| Crystal | Symmetry | Case | Functional | Remark | Result | measured |
|---|---|---|---|---|---|---|
| K2PbO2 | P-1 | - | HSE06 | - | computed largest eigenvalue gap in the neighborhood of the Fermi level 2.716 eV; computed occupied-unoccupied gap 2.716 eV | - |
| Cs3CuF6 | P-1 | - | HSE06 | - | computed largest eigenvalue gap in the neighborhood of the Fermi level 4.082 eV; computed occupied-unoccupied gap 3.849 eV; maximum atom-resolved spin moment 1.288 μB | - |
| YF3 | P-3c1 | neutral Li interstitial, 24-atom cell | HSE06 | doubtful: a hybrid seldom loses a moment, so this one has probably kept a false state from its start | computed largest eigenvalue gap in the neighborhood of the Fermi level 9.777 eV; computed occupied-unoccupied gap 0.000 eV; net μ_spin per cell 0.000 μB; maximum atom-resolved spin moment 0.000 μB | - |
| Ag2PtF6 | R-3 | silver-site zinc (ZnAg), site fraction 1/8 | HSE06 | - | computed largest eigenvalue gap in the neighborhood of the Fermi level 2.558 eV; computed occupied-unoccupied gap 0.000 eV; net μ_spin per cell 1 μB; maximum atom-resolved spin moment 0.199 μB | - |
| Zn2SnSe4 | I-42m | neutral tin monovacancy (VSn), 35-atom simulation cell | DD-PBE0 | - | computed largest eigenvalue gap in the neighborhood of the Fermi level 2.220 eV; computed occupied-unoccupied gap 2.220 eV | - |
| K4Ta3BiO12 | Im-3m | Nb substituting for Ta, 1 in 6 | PBEsol+U | - | computed largest eigenvalue gap in the neighborhood of the Fermi level 0.802 eV; computed occupied-unoccupied gap 0.802 eV | - |
| ordered Cd0.25Zn0.75O | I-42m | cadmium-site antimony (SbCd), site fraction 1/4 | r²SCAN | - | computed largest eigenvalue gap in the neighborhood of the Fermi level 0.842 eV; computed occupied-unoccupied gap 0.000 eV | Cd0.25Zn0.75O (alloy, P63mc): band gap 2.46 eV (film, near-band-edge luminescence) |
| Mg2ZnO3 | Ama2 | neutral native magnesium interstitial (Mg_i), 24-atom simulation cell | HSE06 | - | computed largest eigenvalue gap in the neighborhood of the Fermi level 3.520 eV; computed occupied-unoccupied gap 3.520 eV | - |
| SrAgVO4 | P2_1/m | neutral strontium monovacancy (v_Sr), 28-atom simulation cell | DSH | - | computed largest eigenvalue gap in the neighborhood of the Fermi level 2.595 eV; computed occupied-unoccupied gap 2.270 eV; net μ_spin per cell 0.000 μB; maximum atom-resolved spin moment 0.583 μB | - |
| Sc2I3 | C2/m | neutral Sc vacancy (4-fold site), 30-atom cell | HSE06+D3(BJ) | - | computed largest eigenvalue gap in the neighborhood of the Fermi level 0.584 eV; computed occupied-unoccupied gap 0.584 eV; net μ_spin per cell 3 μB; maximum atom-resolved spin moment 0.343 μB | - |
| Mg3Cd3Se5Te | P3m1 | - | HSE06 | - | computed largest eigenvalue gap in the neighborhood of the Fermi level 1.369 eV; computed occupied-unoccupied gap 1.369 eV | - |
| BeHgS2 | R3m | neutral Hg interstitial, 28-atom cell | r2SCAN+rVV10 | - | computed largest eigenvalue gap in the neighborhood of the Fermi level 1.312 eV; computed occupied-unoccupied gap 1.312 eV | - |